Simulation summary

LDA gives Ti2Ni2GeSi3 in Pm (+1% biaxial strain in the (001) plane) a cell volume per atom of 13 Å³/atom.
PET-OMat-S+D3(BJ) (machine-learned potential) gives ordered GaP0.8As0.2 in I-4 a cell volume per atom of 21 Å³/atom.
In the lab, AgCu3V4O12 (Im-3) shows a volume of 9.64 Å³/atom (300 K, diffraction). PBE+U gives AgCu3V4O12 in Immm a cell volume per atom of 10 Å³/atom.
As measured, BrKO3 (R3m) has a volume of 16.95 Å³/atom (diffraction). LDA predicts that BrKO3 in R3m has a cell volume per atom of 15 Å³/atom.
PBEsol predicts that NbO8Sc2Ta in I-4 (-2% biaxial strain in the (001) plane) has a cell volume per atom of 10 Å³/atom.
PBEsol predicts that Ga3NO3 in P63/m (+1% biaxial strain in the (0001) plane) has a cell volume per atom of 13 Å³/atom.
SevenNet-l3i5 (machine-learned potential) predicts that tetragonal LLTO (LaLiO6Ti2) has a cell volume per atom of 12 Å³/atom.
When LiZn (Fd-3m) is measured, the volume is 15.14 Å³/atom (diffraction). RPBE gives NaTl-type LiZn a cell volume per atom of 15 Å³/atom.
PET-MAD-S 1.6 (machine-learned potential) predicts that Y5Sb3 in P63/mcm has a cell volume per atom of 28 Å³/atom.
MEAM (force field) predicts that FeMnNi6 in P4/mmm (+2.4% biaxial strain in the (001) plane) has a cell volume per atom of 11 Å³/atom.
SevenNet-0 (machine-learned potential) gives MgO3Zr in I4/mcm a cell volume per atom of 13 Å³/atom.
PBE gives ordered Sn0.25Ge0.125Si0.625 in Cmm2 a cell volume per atom of 24 Å³/atom.